SrCaFeN₂ in C2/m (uniaxial strain ∥ [100]: -1.5%) was studied in r2SCAN, where its volume equals 17.6 Å³/atom.
Within rVV10, C₃H₆N₈ in P-1 (remark: doubtful: the cell isn't fully relaxed) is found to have a volume of 8.5 Å³/atom. Measurements on it find a volume of 8.57 Å³/atom (150 K, diffraction).
AgCuZnSnSe₄ in C2 (I-4-ordered) was studied in PET-OMat-S (machine-learned potential), where its volume equals 25.5 Å³/atom.
PtAgIr6 in P4/mmm was studied in PBEsol, where its volume equals 14.4 Å³/atom.
Within HSE06, beta-cesium lead bromide is found to have a volume of 41.3 Å³/atom. As measured, CsPbBr3 (Pnma) has a volume of 39.66 Å³/atom (293 K, diffraction).
Within CHGNet 0.3.0 (machine-learned potential), PdPt₃In₄ in Im-3m (uniaxial strain ∥ [110]: -0.75%) is found to have a volume of 18.2 Å³/atom.
Within Stillinger-Weber (force field), ordered CdS₀.₂₅Se₀.₅Te₀.₂₅ in P-4m2 (uniaxial strain ∥ [001]: +1%) is found to have a volume of 28.5 Å³/atom.
Within r2SCAN+rVV10, RhCu7 in Fm-3m (-1% biaxial strain in the (001) plane) is found to have a volume of 11.6 Å³/atom.
Within r2SCAN, Ba₃GeS₄ in P4/mmm is found to have a volume of 30.4 Å³/atom.
Within MACE-MPA-0+D3(BJ) (machine-learned potential), SnCl₃Br in Pmn2₁ (at a pressure of 1 GPa) is found to have a volume of 31.0 Å³/atom.
Within LDA, SrCaSSe in R3m is found to have a volume of 25.3 Å³/atom.
α-PbO2-type tin dioxide in Pbcn (ε_biax = -3% in the (100) plane) was studied in PET-OMAD-S+D3(BJ) (machine-learned potential), where its volume equals 11.4 Å³/atom. Experiment gives unstrained SnO2 (P42/mnm) a volume of 11.91 Å³/atom (diffraction).
V5Cr3 in P4/mmm was studied in PET-OMat-S (machine-learned potential), where its volume equals 12.6 Å³/atom.
Within r2SCAN, SnGe₅ in P2₁/m (ε_biax = +1% in the (001) plane) is found to have a volume of 25.2 Å³/atom.
Within rVV10, yttrium oxyiodide in P4/nmm is found to have a volume of 24.1 Å³/atom.
PbSnZnSe₃ in I4mm (at a pressure of 2 GPa) was studied in PET-MAD-S 1.6 (machine-learned potential), where its volume equals 25.0 Å³/atom.